DFT results

| Compound | Space group | System | Method | Remark | Theoretical minimum direct band gap [eV] | experiment |
|---|---|---|---|---|---|---|
| La₄N₂O₃ | P6̄m2 | at 1.5 GPa | revPBE | doubtful: the gap is so narrow that the bands may be crossed or inverted | 0.143 | - |
| GeSiC₂ | P4̄m2 | - | r2SCAN+rVV10 | - | 2.149 | - |
| HfTi3O8 | C222 | +2.25% uniaxial strain along [100] | DFT-PBEsol | - | 2.197 | - |
| Mg₃Cd₃Zn₂O₈ | Pmm2 | -3% equibiaxial strain in (001) | DFT-PBE | - | 0.964 | - |
| LaLuO₃ | P3m1 | - | WC | - | 4.330 | LaLuO3 (Pnma): optical gap 5.6 eV (at an unstated temperature, on a single crystal) |
| HfSnO₄ | P3̄m1 | +2% equibiaxial strain in (0001) | HSE06@PBE | - | 3.379 | - |
| WMoS4 | P-6m2 | +1.5% biaxial strain in the (0001) plane | DFT-r2SCAN | - | 1.492 | unstrained WMoS4 (alloy, P63/mmc): smallest direct gap 1.85 eV (photoluminescence) |
| cubic perovskite SrTiO₃ | - | -1.6% equibiaxial strain in (001) | DFT-HSE06 | - | 3.661 | unstrained SrTiO3 (perovskite, Pm-3m): smallest direct gap 3.75 eV (ellipsometry) |
| Al₂NP | P3m1 | - | PBE0 | - | 0.940 | - |
| InAlP2 | R3m | +1.2% uniaxial strain along [11-20] | HSE03 | - | 2.024 | Al0.5In0.5P (alloy, F-43m): smallest direct gap 2.61 eV (film, 6e+17 carriers per cm³, p-type cladding layer in laser structure, photoreflectance) |
| Si | - | at 1.5 GPa | PBEsol+SOC | - | 2.493 | Si (crystalline silicon, Fd-3m) at ambient pressure: smallest direct gap 3.35 eV (E0' transition) |
| 3C-SiC | F-43m | -1.5% biaxial strain in the (110) plane | PBEsol0 | - | 6.286 | unstrained SiC (3C, F-43m): smallest direct gap 6.0 eV (298 K) |